* CoNi4Si10 (cobalt nickel silicide) (space group C2/m), uniaxial [001] strain of -1%: PET-OMat-S (machine-learned potential) strain-induced change in total energy 0.658 meV atom⁻¹, uniaxial stress (+ tensile, − compressive) -1.611 GPa
* BaSrScHfO6 (space group F-43m): SevenNet-0 (machine-learned potential) volume 15 Å3/atom
* Ta3CrW2C3 (tantalum chromium tungsten carbide) (space group P3m1): r²SCAN density of states within about 0.2 eV of the Fermi energy 0.371 states/eV per atom, Hill shear modulus 154.0 GPa, VRH-averaged elastic modulus E 391.8 GPa, c11 514.5 GPa, c12 166.5 GPa, c13 175.3 GPa
* TiWAs (space group P-62m): HSE06 computed energy gap 0.0 eV
* intermetallic Zr2MoAu (space group P4/mmm): r²SCAN formation enthalpy -0.4 eV atom⁻¹
* Y3ScO6 (yttrium scandium oxide) (space group R3), uniaxial [0001] strain of +1.6%: HSE06 (remark: doubtful) electron effective mass m* 0.60 m_0
* LiNi2IO6 (space group R3): BEEF-vdW largest atomic spin magnetic moment 1.500 Bohr magnetons
* PbGeBr4 (space group P2/m): PET-OMat-S (machine-learned potential) (remark: doubtful: it includes the strain energy of another functional's geometry) ΔE (vs. C2 phase) 7.64 meV atom⁻¹
* AlAuB4 (aluminum gold boride) (space group P6/mmm): RPA@r2SCAN formation enthalpy 0.2 eV atom⁻¹
* In2NP (space group P3m1), P3m1 site ordering, fraction of unlike pairs = 12%: r²SCAN energy relative to the P3m1 ordering with 25% unlike pairs -10.96 meV atom⁻¹
* Ca4Mg4Si3Ge (space group I4mm), +0.5% isotropic strain within the (001) plane: SOGGA11 volume 26 Å3/atom
* CdS (space group R-3m): PBEsol+D3 (remark: doubtful: it relaxed to a cell whose proportions differ from the given one's by over 8%) computed lowest direct bandgap 0.601 eV; vs lab value: CdS (P63mc): band gap 2.5 eV
* SnHfWS6 (tin hafnium tungsten sulfide) (space group P3m1): PBEsol+SOC computed energy gap 0.0 eV
* MgGeTeO6 (space group P312), in the CdGeTeO6 lattice: PBEsol+D3 computed lowest direct bandgap 2.343 eV
* Zr2NbB4 (space group Immm): PBEsol volume 11 Å3/atom
* C16H6N4O4 (space group P21), at 4.5 GPa: MN15-L computed lowest direct bandgap 1.566 eV